Task: estimate the a hybrid's calculation of manganese's light (HSE06 ΔSCF on r2SCAN+U's structure, scaled to measurement) result for CsTlMgSnO$_4$ (R3, no. 146) (ion: Mn2+).
Answer: E$_{em}$(Mn²⁺) 2.3 eV

Task: estimate the a hybrid's calculation of manganese's light (HSE06 ΔSCF on r2SCAN+U's structure, scaled to measurement) result for Rb3Mg4Au3Sb2O12 (C2/m).
Answer: E$_{em}$(Mn²⁺) 1.61 eV